## In2S2Se (space group R-3m), sheet, 1 layer
LDA results
hole mass (harmonic mean over directions): 0.563 m_e

## Ga2AlN3 (space group Cc), Mn substituting for Al, 1 in 6
HSE results
remark: doubtful
computed widest gap near the Fermi level: 1.462 eV
observed: Ga2AlN3 (alloy, P63mc): band gap = 4.09 eV (film, photoluminescence peak)

## N2 O1 Zr2 (space group C2/m)
r²SCAN results
computed band gap: 2.15 eV

## Al3 As3 In4 P4 (space group P1), neutral antisite P on the In sublattice (P_In) (site 4 of 4), 28-atom cell, chemical potentials of the pure elements
SCAN results
remark: doubtful: it includes the strain energy of another functional's geometry
defect formation energy: 2.63 eV

## F2 Sr2 Te2 Zn1 (space group P-4m2), Co replacing Zn (Co_Zn), 1-in-4 replacement
r²SCAN+rVV10 results
net spin moment of the cell: 3 μB
largest spin moment on one atom: 2.361 μB

## Mo1 Pd1 Ti2 (space group Fm-3m), neutral Pd vacancy (V_Pd), supercell of 32 atoms
optB86b-vdW results
density of states within about 0.4 eV of the Fermi level: 0.666 states/eV per atom

## As1 Au1 Sr1(11-20) slab (space group P-6m2), t_film = 4.4 Å
r²SCAN+SOC results
remark: doubtful: it includes the strain energy of another functional's geometry
surface energy: 0.84 J/m²

## Li2NiO2 (space group P-3m1)
r²SCAN results
net moment: 0.40 μB per atom

## Zr3N (space group R-3c), neutral Zr vacancy, 32-atom cell
MS0 results
density of states within about 0.4 eV of the Fermi level: 0.790 states/eV per atom

## Ge4 Hf4 Ni1 (space group C2/m), W replacing Hf (W_Hf) (14-fold site), 1-in-12 replacement
HSE results
density of states within about 0.4 eV of the Fermi level: 0.327 states/eV per atom

## Au2 Cu4 Pt3(100) slab (space group C2/m), t_film = 8.0 Å
r²SCAN results
work function: 4.85 eV

## Cu3AsSe4 (space group P-43m), Si substituting for As, 1 in 8
r²SCAN results
density of states within about 0.4 eV of the Fermi level: 0.432 states/eV per atom

## Au2 Sn1 Y2 (space group P4_2/mnm)
r²SCAN results
density of states within about 0.4 eV of the Fermi level: 0.426 states/eV per atom

## NaCl-type cadmium(II) selenide, Nb replacing Cd (Nb_Cd), 1-in-16 replacement
r²SCAN results
remark: doubtful
substitution energy: 0.91 eV

## NbCoGe (space group F-43m), (110) surface, 10.0 Å film
r²SCAN results
surface energy: 2.66 J/m²

## Al3 Ga2 N8 Sc3 (space group P3m1), neutral Ga vacancy (V_Ga) (site 1 of 2), supercell of 64 atoms
HISS results
computed widest gap near the Fermi level: 1.746 eV
computed gap between filled and empty levels: 1.746 eV
net spin moment of the cell: 3 μB
largest spin moment on one atom: 0.722 μB